Mo1 W6 (space group Fmmm) by PET-OMat-S (machine-learned potential) => Voigt–Reuss–Hill shear modulus 138.5 GPa, Young's modulus (Voigt–Reuss–Hill average) 357.9 GPa, Poisson's ratio (Voigt–Reuss–Hill average) 0.292, aggregate compressional wave velocity VP 5.168 km s⁻¹, polycrystalline shear wave velocity 2.801 km s⁻¹, θD from elastic constants 368.4 K
In1 Sb1 Se1 Te2 (space group R3m) by rVV10 => mean atomic volume 32 A^3/atom
Ge6 Mn6 Tm1 (space group P6/mmm) by DFT (PBE) => mean atomic volume 14 A^3/atom [experimental value: volume 14.72 Å³/atom (diffraction)]
Al4 Bi1 P2 Sb1 (space group Pmm2), +1.2% uniaxial strain along [010] by DFT (PBEsol) => calculated energy gap 0.2 eV
Cu1 H3 K1 (space group I4/mcm) by PET-OMAD-S (machine-learned potential) => wavenumber of the lowest-lying optical phonon at the Brillouin zone centre (negative if imaginary) 91.83 cm⁻¹
Cd1 Cl6 Hg1 K2 (space group P4/mmm), at 3 GPa by DFT (PBEsol) => length of lattice vector a 5.070 angstrom, c-axis lattice parameter 10.17 angstrom, D_calc 3.837 g/cm³, avg. NN distance rNN 2.731 angstrom, distance from mercury to the closest atom in its first coordination shell 2.535 angstrom, maximum distance from Hg to its first-shell neighbors 2.577 angstrom
Ge1 Mg4 O8 Si1 (space group F-43m) by DFT (PBE) => average high-frequency dielectric constant 3.217, directionally averaged long-wavelength refractive index 1.794, optical birefringence (extraordinary minus ordinary) 0.000
NaAuC2N2 (space group R-3), at 7.5 GPa by r2SCAN meta-GGA => length of lattice vector a 5.897 angstrom, c-axis lattice parameter 25.32 angstrom, D_calc 5.331 g/cm³, avg. NN distance rNN 1.495 angstrom, distance from sodium to the closest atom in its first coordination shell 2.324 angstrom, maximum distance from Na to its first-shell neighbors 2.386 angstrom